rhombohedral Fe(0001) (R-3m), 7.7-Å-thick slab / r²SCAN+SOC / magnetization M 2.67 μB per atom
tetragonal Ce2Pd4PtGa3 (P-4m2) / DFT-PBEsol / magnetization M 0.10 μB per atom
tetragonal SrCoZnP(101) (P4/nmm), 3.5-Å-thick slab / HSEsol / magnetization M 0.31 μB per atom
monoclinic Ru2IrRhCo3 (Pm) / DFT-r2SCAN / magnetization M 0.93 μB per atom
tetragonal TmAu2(001) (I4/mmm), 9.0-Å-thick slab / DFT-r2SCAN / magnetization M 0.50 μB per atom
KNa2CrO4 (I-42m), (100) surface, 11.5 Å film / r²SCAN+rVV10 / magnetization M 0.12 μB per atom
MnSn (P6/mmm), (10-10) surface, 7.7 Å film / HISS / magnetization M 2.11 μB per atom
rhombohedral Co5Pd3(11-20) (R3m), 6.5-Å-thick slab / DFT-r2SCAN / magnetization M 1.35 μB per atom
Ti2C, (100) thin film, around 10 angstroms thick, outermost titanium swapped out for chromium / DFT-HSE06 / magnetization M 0.47 μB per atom
monoclinic GdNbO4(001) (P2/c), 10.6-Å-thick slab / DFT-r2SCAN / magnetization M 1.17 μB per atom
CoNi3 (I4/mmm) / HISS (remark: doubtful: the run may have ended in a false, metastable or unconverged electronic or spin state) / magnetization M 1.07 μB per atom; vs experimental value: CoNi3 (alloy, Fm-3m): saturation moment per atom 0.9625 μB (magnetic induction)
orthorhombic NiSbO2(110) (C2221), 8.8-Å-thick slab / DFT-r2SCAN / magnetization M 0.26 μB per atom
Fe2PVO7, (010) film, about 8 Å thick ({11-20} on the underlying hexagonal axes), with Se for the outermost O / DFT-PBEsol / magnetization M 0.73 μB per atom
rhombohedral Fe4Ni (R-3m) / DFT-r2SCAN / magnetization M 2.41 μB per atom; vs experimental value: Fe0.8Ni0.2 (alloy): saturation moment per atom 2.22 μB
CoPdNi2 (I-4m2), (100) surface, 5.4 Å film / DFT-r2SCAN / magnetization M 0.99 μB per atom
RhCo5Ni2 (Pmmn), (100) surface, 4.0 Å film / DFT-HSE06 (remark: doubtful: the cells may be in different spin or electronic states, so their differences needn't come from the stated change) / magnetization M 1.62 μB per atom
rhombohedral MnNiSTe (R3m) / rVV10 / magnetization M 0.86 μB per atom
tetragonal SmRh2B2C (I4/mmm) / BEEF-vdW / magnetization M 0.89 μB per atom
NaLiTiCrSe4 (P2/m) / MS0 / magnetization M 0.50 μB per atom
monoclinic BaMnAs2O8(110) (C2/m), 8.9-Å-thick slab / DFT-HSE06 (remark: not the ground state) / magnetization M 0.25 μB per atom
orthorhombic Ti2VO6(100) (Pnnm), 9.3-Å-thick slab / HSE12s / magnetization M 0.11 μB per atom
hexagonal Gd3Ag3SiGe2 (P-6) / DFT-PBEsol / magnetization M 2.35 μB per atom
tetragonal Co4Zn(110) (I4/m), 3.9-Å-thick slab / DFT-PBEsol / magnetization M 1.35 μB per atom
tetragonal Y3Co2Zn(110) (P4/mmm), 4.7-Å-thick slab / DFT-PBEsol / magnetization M 0.12 μB per atom